Computed values

formula	symmetry	system	experiment	method	remark	net magnetic moment [μB/atom]
InVO2	R-3m	-	-	optB88-vdW+U	-	0.50
Al1 Co1 Ir1 Ni1	Pmmm	-	-	HISS	doubtful: it relaxed to a cell whose proportions differ from the given one's by over 8%	0.71
PtNi3O6	R3	+1% biaxial strain in the (0001) plane	-	LDA+U	-	0.00
Gd1 K1 Po2	P63/mmc	-	-	hybrid DFT (HSE06)	-	1.75
Co1 Ga1 Mn2	F-43m	+0.8% (111) biaxial strain	unstrained Co1 Ga1 Mn2 (F-43m): saturation moment per atom = 0.5125 μB (polycrystal, 5 K, SQUID VSM magnetisation)	WC	-	1.71
Au1 In1 Ni1	F-43m	constrained to the AuAgIn lattice	-	BEEF-vdW	-	0.00
Co1 Fe2 Ge1	P4/mmm	constrained to the Fe2SiGe lattice	unstrained Co1 Fe2 Ge1 (F-43m): saturation moment per atom = 1.25 μB (polycrystal, 5 K, SQUID magnetometry at 5 T)	r2SCAN+SOC	-	1.67
Mn3Si (trimanganese silicide)	Pm-3n	-	-	TM	-	0.53
B20 manganese monogermanide	-	under an applied pressure of 10 GPa	MnGe (cubic B20 (FeSi type), P213) at ambient pressure: saturation moment per atom = 1 μB (ceramic, high-field magnetisation)	DFT-PBEsol	-	0.50
Cu2MoBr6	R-3	-	-	HSE06+D3(BJ)	-	0.22
Na2MoBr6	R-3	-	-	r2SCAN+rVV10	-	0.22
Ga1 Mn2 W1	Fm-3m	-	-	HSE12	-	1.43